First-principles data

When AuSe (C2/m) is measured, the volume is 23.02 Å³/atom (diffraction). Within HSE06+D3(BJ), beta-AuSe is found to have a volume per atom of 22.2 A^3/atom.

Within r²SCAN, WNi (Cmcm, #63) is found to have a theoretical energy gap of 0.00 eV.

CsCo2P2 (I4/mmm, #139) was studied in HSE, where its formation energy from the elements equals -0.35 eV per atom.

In experiments on unstrained CsPbBr3 (Pnma), the volume is 39.83 Å³/atom (diffraction). Within GGA-PBEsol, orthorhombic CsPbBr3 (Pnma, #62) (uniaxially strained by -0.8% along [001]) is found to have a volume per atom of 36.6 A^3/atom.

ordered Mg0.25Zn0.75Se0.75Te0.25 (Amm2, #38) ((001) in-plane biaxial strain of +1.5%) was studied in LDA, where its strain-induced change in total energy equals 2.299 meV/atom and its average in-plane normal stress (+ tensile, − compressive) equals 1.004 GPa.

Within PET-MAD-S 1.6 (machine-learned potential), CsKLi2ZrSe4 (P2) is found to have a volume per atom of 31.0 A^3/atom.

Ca2Y2AgAuTe6 (Amm2, #38) ((001) in-plane biaxial strain of +1%) was studied in r²SCAN+SOC, where its theoretical lowest direct band-gap energy E_dir equals 1.044 eV.

Within GGA-PBEsol, BaMn2BiAs (I4mm, #107) (remark: not the ground state) is found to have a formation energy from the elements of -0.29 eV per atom.

Within GGA-PBEsol, B19 MoRh (uniaxially strained by -1.2% along [010]) is found to have an a of 4.392 angstrom, a b of 2.688 angstrom, a c-axis length of 4.793 angstrom, a mass density of 11.67 g/cm³, a ⟨dNN⟩ of 2.682 angstrom and a shortest Rh–X distance (X in the first shell) of 2.682 angstrom.

RbYIn2Br6 (R3) (on the lattice of RbYIn2Cl6) was studied in r²SCAN, where its lowest optical phonon frequency at Γ (imaginary shown as negative) equals 37.10 cm⁻¹, its mean high-frequency relative permittivity equals 4.014 and its polarization-averaged long-wavelength refractive index equals 2.004.

KInO2 (R-3m, #166) was studied in GW (G0W0 from r²SCAN), where its theoretical lowest direct band-gap energy E_dir equals 4.134 eV.

Within AM05, NaLuRuH6 (F-43m) is found to have a volume per atom of 8.9 A^3/atom.

In the lab, InSb (F-43m) at ambient pressure shows a band gap of 0.17 eV (298 K, direct). zinc-blende InSb (P = 3 GPa) was studied in r²SCAN, where its theoretical lowest direct band-gap energy E_dir equals 0.387 eV.

ordered Al0.5In0.5Sc (Cmcm, #63) was studied in r²SCAN (remark: doubtful: two programs disagree under PBEsol), where its a equals 6.629 angstrom.

Mo2GeSn (R-3m) was studied in HISS (remark: without LO-TO splitting), where its highest Γ-point phonon frequency equals 353 cm⁻¹.

Within PET-OMat-S (machine-learned potential), LuCoZn (Imma, #74) (remark: without LO-TO splitting) is found to have a highest Γ-point phonon frequency of 268 cm⁻¹.